SiTi [I-4m2, No. 119]; PBEsol (remark: doubtful); volume: 15.5 Å³ per atom
Ti<sub>2</sub>CSi [R-3m, No. 166]; RPBE; volume: 13.4 Å³ per atom
Li<sub>2</sub>MnFeO<sub>4</sub> [I-4m2, No. 119]; PBE; volume: 9.0 Å³ per atom
tin (Sn) [Immm, No. 71], under 1 GPa pressure; CHGNet 0.3.0 (machine-learned potential); volume: 27.4 Å³ per atom [measured: Sn (I41/amd) at ambient pressure: volume = 27.05 Å³/atom (diffraction)]
Sr<sub>2</sub>AsF [P4/mmm, No. 123], -1% (001) biaxial strain; LDA; volume: 24.3 Å³ per atom
ordered Sn<sub>0.25</sub>Ge<sub>0.75</sub>Te [Pm, No. 6], +1% (001) biaxial strain; rev-vdW-DF2; volume: 29.5 Å³ per atom
Fe2Co3PdNi2 [Pmm2]; PBE; volume: 11.7 Å³ per atom
B<sub>5</sub>NP<sub>4</sub> [Cm, No. 8]; GFN1-xTB (tight binding); volume: 10.6 Å³ per atom
antifluorite lithium oxide, +2.4% (001) biaxial strain; SevenNet-l3i5 (machine-learned potential); volume: 8.8 Å³ per atom [measured: unstrained Li2O (Fm-3m): volume = 8.18 Å³/atom (diffraction)]
ordered Ge<sub>0.25</sub>Si<sub>0.75</sub>O<sub>2</sub> [C2/m, No. 12], -1% (100) biaxial strain; PBEsol; volume: 8.2 Å³ per atom
Zr3MoN4 [Cmmm], -0.75% uniaxial strain along [010]; PET-OMAD-S (machine-learned potential); volume: 11.2 Å³ per atom
LiSb<sub>2</sub>GaSe<sub>5</sub> [P3m1, No. 156]; optB88-vdW; volume: 24.7 Å³ per atom
alpha-tellurium dioxide [P4<sub>1</sub>2<sub>1</sub>2, No. 92]; r2SCAN; volume: 14.9 Å³ per atom [measured: volume = 14.66 Å³/atom (diffraction)]
B1 rubidium fluoride; PBE+D3(BJ); volume: 23.0 Å³ per atom [measured: volume = 22.43 Å³/atom (diffraction)]
Cd3STe2 [Cm]; Stillinger-Weber (force field); volume: 30.7 Å³ per atom
Ga<sub>4</sub>NPAs<sub>2</sub> [P-42m, No. 111]; PBEsol; volume: 18.8 Å³ per atom
TiBiRu<sub>2</sub>O<sub>6</sub> [R3, No. 146]; PBE; volume: 12.0 Å³ per atom
TiV<sub>2</sub>NbO<sub>8</sub> [Cmm2, No. 35], under uniaxial strain of -2% in the [001] direction; PBEsol; volume: 10.3 Å³ per atom
KBiTi2O6 [Fm-3m], at 4 GPa; SevenNet-0 (machine-learned potential); volume: 11.8 Å³ per atom
Al8P3As5 [Pm], -1.2% uniaxial strain along [001]; PET-OMat-S (machine-learned potential); volume: 22.3 Å³ per atom
GaAlNP [R3m, No. 160], under 5 GPa pressure; PET-MAD-S 1.6 (machine-learned potential); volume: 14.8 Å³ per atom
LuInAl<sub>2</sub>As<sub>4</sub> [P4/mmm, No. 123]; PBEsol; volume: 20.6 Å³ per atom
MoRu<sub>11</sub> [R32, No. 155], under uniaxial strain of +0.5% in the [1-100] direction; GFN1-xTB (tight binding); volume: 14.5 Å³ per atom
AuAg<sub>3</sub> [R-3m, No. 166]; PBE; volume: 17.8 Å³ per atom